Computed values

Compound	Symmetry	Case	experiment	Functional	Remark	Result
Co3PdSi4	R3, #146	at 4 GPa	-	DFT-PBE	-	density of states N(E) averaged over approximately EF ± 0.2 eV 0.417 states/eV per atom
Ga3Al4P7	R3m	R3m order with 14% unlike pairs	-	GFN1-xTB (tight binding)	-	atomic volume 21.9 Å^3/atom
In4PAs2Sb	Pm	-2% uniaxial strain along [010]	-	DFT (LDA)	-	atomic volume 28.0 Å^3/atom
ordered AlTe0.25Se0.5S0.25	P3m1, #156	-	-	HSE06@PBE	-	calculated band gap 1.22 eV
ZrSb2	Fddd	-2.25% biaxial strain in the (100) plane, other dimensions held	-	MACE-MPA-0 (machine-learned potential)	-	ΔE vs. the undeformed cell 18.50 meV per atom; half-trace of the in-plane stress tensor (compression negative) -6.186 GPa
ordered In0.5Ga0.5Se0.5Te0.5	P-6m2, #187	-	-	PBE+D3(BJ)	without LO-TO splitting	highest-frequency Γ mode without LO–TO splitting 283 cm-1
ZrGeO4	Pmmn	-	ZrGeO4 (I41/a): highest zone-centre phonon = 802 cm⁻¹ (powder, Raman spectroscopy)	rigid-ion Morse (force field)	without LO-TO splitting	highest-frequency Γ mode without LO–TO splitting 1031 cm-1
Mg3S2Se	P3m1, #156	-	-	DFT-PBEsol	doubtful: it includes the strain energy of another functional's geometry	formation energy per atom -1.34 eV atom⁻¹
Li4ReO4	I4/m, #87	-	-	CHGNet 0.3.0 (machine-learned potential)	doubtful: it relaxed to a cell whose proportions differ from the given one's by over 8%	K0 124 GPa
Bi2Al4O9	Pbam, #55	+2% uniaxial strain along [010], other dimensions held	-	DFT-PBE	-	ΔE vs. the undeformed cell 2.757 meV per atom; tension-positive uniaxial stress 3.496 GPa
Li6PBi	P-6m2, #187	+1.5% biaxial strain in the (0001) plane	-	PBE+D3(BJ)	-	minimum optical phonon frequency ω_min at the Γ point (imaginary modes negative) 78.47 cm-1
PbSnBi2	R3m, #160	-	-	revPBE+D3(BJ)	-	density of states N(E) averaged over approximately EF ± 0.2 eV 0.555 states/eV per atom; avg. Fermi velocity vF 9.538 10⁵ m/s